DFT results

Calculations on monoclinic Y3In2Al3N8 (space group No. 8) with GGA-PBEsol yield a cell volume per atom of 11.7 Å3/atom.

With GGA-PBE, we obtain for SnSi3O8 (space group Immm) (+1.5% biaxial strain in the (010) plane) a cell volume per atom of 9.4 Å3/atom.

Calculations on trigonal ordered Cd0.5Zn0.5S0.5Se0.5 (space group No. 156) (+3% biaxial strain parallel to (11-20)) with GGA-PBE yield a cell volume per atom of 25.8 Å3/atom.

With GGA-PBEsol, we obtain for orthorhombic CoPtNi (space group No. 44) (ε_[100] = +1.5%, uniaxial) a cell volume per atom of 12.2 Å3/atom.

With r²SCAN, we obtain for monoclinic Mg3Al2N4 (space group No. 15) (ε_[100] = +2.4%, uniaxial) a cell volume per atom of 10.9 Å3/atom.

With GGA-PBEsol, we obtain for orthorhombic TaNb2C3 (space group No. 71) (ε_[001] = -1.5%, uniaxial) a cell volume per atom of 10.9 Å3/atom.

With GGA-PBE, we obtain for orthorhombic TiGeSi (space group No. 43) (-1.6% biaxial strain parallel to (001)) a cell volume per atom of 14.8 Å3/atom.

Calculations on cubic LiPdAl2 (space group No. 225) with GGA-PBEsol yield a cell volume per atom of 13.8 Å3/atom. Experimentally, LiPdAl2 (Fm-3m) has a volume of 13.81 Å³/atom (diffraction).

With PBE+D3(BJ)+SOC, we obtain for orthorhombic SnO (space group No. 31) (+1% biaxial strain parallel to (010)) (remark: doubtful: it relaxed to a cell whose proportions differ from the given one's by over 8%) a cell volume per atom of 17.8 Å3/atom. When unstrained SnO (P4/nmm) is measured, the volume is 18.13 Å³/atom (296 K, diffraction).

Calculations on monoclinic Mg5ZnO6 (space group No. 10) with rigid-ion Morse (force field) yield a cell volume per atom of 9.4 Å3/atom.

With PET-OMat-S (machine-learned potential), we obtain for Cs2InBiBrCl5 (space group I4mm) (-0.75% uniaxial strain along [001]) a cell volume per atom of 39.2 Å3/atom.

Calculations on monoclinic TaNbO5 (space group No. 6) (ε_[100] = -0.75%, uniaxial) with GGA-PBE yield a cell volume per atom of 14.1 Å3/atom.

Calculations on InAlAsSb (space group R3m) with GGA-PBE yield a cell volume per atom of 29.5 Å3/atom.

Calculations on Zr2CS MAX phase (space group P63/mmc) with SCAN yield a cell volume per atom of 15.4 Å3/atom. In the lab, it shows a volume of 15.12 Å³/atom (diffraction).

Calculations on rhombohedral YAlO3 (space group No. 167) with r²SCAN yield a cell volume per atom of 10.1 Å3/atom. Measurements on YAlO3 (P63/mmc) find a volume of 12.34 Å³/atom (diffraction).

With rVV10, we obtain for t-HfO2 (+0.5% biaxial strain parallel to (001)) a cell volume per atom of 11.5 Å3/atom. Measurements on unstrained HfO2 (P21/c) find a volume of 11.53 Å³/atom (diffraction).

With PET-OMat-S (machine-learned potential), we obtain for Hf3Ti2N5 (space group Immm) a cell volume per atom of 10.9 Å3/atom.

With BLYP, we obtain for hexagonal AgAu4Sb (space group No. 187) a cell volume per atom of 21.1 Å3/atom.

Calculations on NbO2 (space group I41/a) (-0.8% uniaxial strain along [001]) with GGA-PBEsol yield a cell volume per atom of 11.5 Å3/atom.

Calculations on tetragonal Ta2Co (space group No. 140) (-2% biaxial strain parallel to (001)) with EAM (force field) yield a cell volume per atom of 15.5 Å3/atom. Experiment gives unstrained Ta2Co (I4/mcm) a volume of 15.49 Å³/atom (diffraction).

Calculations on Mg3P2 (space group Ia-3) with GGA-PBE yield a cell volume per atom of 21.9 Å3/atom. Measurements on it find a volume of 21.65 Å³/atom (diffraction).

Calculations on tetragonal ReMoO6 (space group No. 129) (-1.5% biaxial strain parallel to (001)) with r²SCAN yield a cell volume per atom of 13.3 Å3/atom.

With r²SCAN, we obtain for tetragonal TiTaNbC3 (space group No. 107) (ε_[110] = +1%, uniaxial) a cell volume per atom of 11.0 Å3/atom.

Calculations on elpasolite Cs2LiYCl6 (external pressure of 6 GPa) with r²SCAN yield a cell volume per atom of 24.5 Å3/atom. In the lab, Cs2LiYCl6 (Fm-3m) at ambient pressure shows a volume of 28.82 Å³/atom (diffraction).